Simulation summary

magnesium monoxide (Fm-3m) by AM05 → computed widest gap near the Fermi level 4.681 eV, computed gap between filled and empty levels 4.681 eV [observed: band gap 7.5 eV (cubic)]
tetragonal bismuthyl bromide (P4/nmm) by GW (G0W0@r²SCAN) → computed widest gap near the Fermi level 3.184 eV, computed gap between filled and empty levels 3.184 eV [observed: band gap 2.7 eV (matlockite, indirect, approximate value)]
Ga10Al6PSe13S2 (P3m1), middle pair by r²SCAN+D3(BJ) → computed widest gap near the Fermi level 0.532 eV, computed gap between filled and empty levels 0.532 eV
columbite titanium(IV) oxide, H(O), 1-in-32 replacement by DD-RSH-CAM → computed widest gap near the Fermi level 3.302 eV, computed gap between filled and empty levels 1.409 eV, net spin moment of the cell 1 μB, largest spin moment on one atom 0.648 μB [observed: TiO2 (Pbcn): band gap 3.18 eV (powder, nanostructure, valence-loss EELS and UV-VIS diffuse reflectance)]
CuF3 (P6322), neutral F vacancy, 24-atom cell by hybrid DFT (HSE06) (remark: doubtful) → computed widest gap near the Fermi level 1.277 eV, computed gap between filled and empty levels 1.277 eV, largest spin moment on one atom 1.203 μB
LiAgPb2Cl6 (R3), Br(Cl) (site 2 of 2), 1-in-18 replacement by hybrid DFT (HSE06) → computed widest gap near the Fermi level 4.530 eV, computed gap between filled and empty levels 4.530 eV
MnTeMoO6, atomically thin sheet by hybrid DFT (HSE06) → computed widest gap near the Fermi level 2.664 eV, computed gap between filled and empty levels 2.664 eV, largest spin moment on one atom 4.370 μB
Cd2Zn3S2Te3 (Cm), Ga substituting for Cd (next to 4 Te), 1 in 6 by HSE12s → computed widest gap near the Fermi level 1.028 eV, computed gap between filled and empty levels 0.000 eV
sulfuric anhydride (P21/c), Sb(S), 12.5% Sb doping by HSE06+D3 (remark: doubtful) → computed widest gap near the Fermi level 2.372 eV
ordered Mg0.375Cd0.375Zn0.25Se (P-4), Hg(Cd) (site 2 of 2), 1-in-6 replacement by hybrid DFT (HSE06) → computed widest gap near the Fermi level 2.255 eV, computed gap between filled and empty levels 2.255 eV
La3Y2LuO9 (P3m1), neutral O vacancy (next to 6 La), 45-atom cell by DSH → computed widest gap near the Fermi level 3.820 eV, computed gap between filled and empty levels 2.471 eV
Li7TaO6 (R3) by MS-PBEl → computed widest gap near the Fermi level 4.771 eV, computed gap between filled and empty levels 4.771 eV
ordered Ge0.5Si2.5N4 (I-4), neutral Va(Si) (site 1 of 2), 28-site supercell by DD-r²SCANH → computed widest gap near the Fermi level 2.552 eV, computed gap between filled and empty levels 2.394 eV, net spin moment of the cell 4 μB, largest spin moment on one atom 0.580 μB
ordered InSe0.5S0.5, neutral Va(Se) in a sheet, 32-site supercell by hybrid DFT (HSE06) → computed widest gap near the Fermi level 1.646 eV, computed gap between filled and empty levels 1.646 eV
chalcopyrite zinc germanium diarsenide (I-42d), Si(Ge), 1-in-10 replacement by HISS → computed widest gap near the Fermi level 1.602 eV, computed gap between filled and empty levels 1.602 eV [observed: undoped ZnGeAs2 (I-42d): band gap 1.16 eV (thermal gap, extrapolated to 0 K, conductivity)]
SnPtS2Se2, neutral S(Se) (next to 1 Pt and 2 Sn) in a sheet, 36-site supercell by HISS+SOC (remark: doubtful: the step to a band edge, which was taken from another method's bands, may not hold here) → computed widest gap near the Fermi level 1.962 eV, computed gap between filled and empty levels 1.962 eV
Na2FeBr4 (Cmmm) by hybrid DFT (HSE06) → computed widest gap near the Fermi level 3.908 eV, computed gap between filled and empty levels 3.908 eV, largest spin moment on one atom 3.712 μB
ordered Hf0.75Zr0.25S0.5Se1.5 (Cm), neutral Va(Se) (site 2 of 4), 36-site supercell by rVV10 (remark: doubtful: it relaxed to a cell whose proportions differ from the given one's by over 8%) → computed widest gap near the Fermi level 0.761 eV, computed gap between filled and empty levels 0.000 eV
2H ε-gallium monoselenide, Be(Se) (site 1 of 2), 1-in-16 replacement by HSE06+D3(BJ) → computed widest gap near the Fermi level 0.602 eV, computed gap between filled and empty levels 0.000 eV [observed: undoped GaSe (P-6m2): band gap 2.0 eV (300 K)]
ordered In0.25Al0.75P0.5Sb0.5 (Cmm2), neutral Sb(In), 32-site supercell by DD-r²SCANH → computed widest gap near the Fermi level 0.740 eV, computed gap between filled and empty levels 0.740 eV
Rh2O3(II)-type aluminium oxide, Ge(Al), 1-in-16 replacement by DD-r²SCANH → computed widest gap near the Fermi level 3.890 eV, computed gap between filled and empty levels 3.267 eV, net spin moment of the cell 1 μB, largest spin moment on one atom 0.265 μB [observed: undoped Al2O3 (phase not stated): band gap 8.8 eV]
Ba5Bi3O (Fmmm) by hybrid DFT (HSE06) → computed widest gap near the Fermi level 0.383 eV, computed gap between filled and empty levels 0.383 eV
ordered Ga0.2Al0.8N (Cm) by hybrid DFT (HSE06) → computed widest gap near the Fermi level 4.474 eV, computed gap between filled and empty levels 4.474 eV
BaLaF5 (C2/c) by DFT (r2SCAN) → computed widest gap near the Fermi level 7.487 eV, computed gap between filled and empty levels 7.487 eV
zinc telluride (F-43m) by DD-RSH-CAM → computed widest gap near the Fermi level 2.500 eV, computed gap between filled and empty levels 2.500 eV [observed: band gap 2.25 eV (sphalerite, at Γ)]
ordered In0.375Ga0.5Al0.125Sb (Cm) by hybrid DFT (HSE06) → computed widest gap near the Fermi level 0.287 eV, computed gap between filled and empty levels 0.287 eV
ordered Mg0.5Cd0.5Te (R3m) by DD-r²SCANH → computed widest gap near the Fermi level 2.594 eV, computed gap between filled and empty levels 2.594 eV
K2CaSnO4 (P2/m), neutral Va(K) (site 1 of 2), 32-site supercell by hybrid DFT (HSE06) → computed widest gap near the Fermi level 3.365 eV, computed gap between filled and empty levels 0.000 eV, net spin moment of the cell 1 μB, largest spin moment on one atom 0.119 μB
ordered ZnS0.375Se0.25Te0.375 (Pm), neutral Va(Te) (site 2 of 3), 32-site supercell by hybrid DFT (HSE06) → computed widest gap near the Fermi level 1.815 eV, computed gap between filled and empty levels 1.815 eV
Ge5S2Se2Te (Cm), neutral Ge vacancy (site 5 of 5), 30-atom cell by DFT (r2SCAN) → computed widest gap near the Fermi level 0.548 eV, computed gap between filled and empty levels 0.000 eV
chalcopyrite CdGeAs2 (I-42d) by Hartree-Fock → computed widest gap near the Fermi level 5.831 eV, computed gap between filled and empty levels 5.831 eV [observed: band gap 0.54 eV (chalcopyrite)]
Cd2HgO3 (R-3m), Au(Cd), 1-in-8 replacement by r²SCAN+SOC → computed widest gap near the Fermi level 0.468 eV, computed gap between filled and empty levels 0.000 eV